Simulation summary

r2SCAN meta-GGA run on NiRhSn4 [P4/mmm] finished: volume = 20.6 Å³ per atom
r2SCAN meta-GGA run on tetragonal MgCuAg2 [I4/mmm] finished: volume = 16.0 Å³ per atom
r2SCAN meta-GGA run on alpha-sodium disilicate finished: volume = 13.7 Å³ per atom; vs experimental value: Na2Si2O5 (P21/c): volume = 12.80 Å³/atom (diffraction)
r2SCANh run on triclinic Cu7MnCr8O32 [P-1] finished: volume = 11.7 Å³ per atom
DFT (PBEsol) run on Ba15PdHf16O48 [Imm2] finished: volume = 14.3 Å³ per atom
r2SCAN meta-GGA run on La2Ag5Al5 [Pmmm] finished: volume = 20.0 Å³ per atom
HSE06 hybrid DFT run on monoclinic Hg3Mo2O9 [P21/m] finished: volume = 21.3 Å³ per atom
r2SCAN+rVV10 run on orthorhombic CuPS [Pnma] finished: volume = 17.1 Å³ per atom
vdW-DF3-opt2 run on orthorhombic silicon monotelluride (SiTe) [Cmc21] finished: volume = 27.9 Å³ per atom
r2SCAN0 run on cubic Ca26ZnO27 [Fm-3m] finished: volume = 13.5 Å³ per atom
r2SCAN+U run on Mo2(PO4)(P2O7) [C2] finished: volume = 13.5 Å³ per atom
r2SCAN meta-GGA run on BaCuO2 [Cmcm] finished: volume = 16.2 Å³ per atom
r2SCAN meta-GGA run on monoclinic IrV3O9 [C2/c] finished: volume = 15.4 Å³ per atom
r2SCANh run on rhombohedral Sn7RuO16 [R-3] finished: volume = 10.8 Å³ per atom
r2SCAN meta-GGA run on monoclinic Ti6C2N [C2/m] finished: volume = 12.9 Å³ per atom
r2SCAN meta-GGA run on orthorhombic Na2CdSnS4 [Pmn21] finished: volume = 26.9 Å³ per atom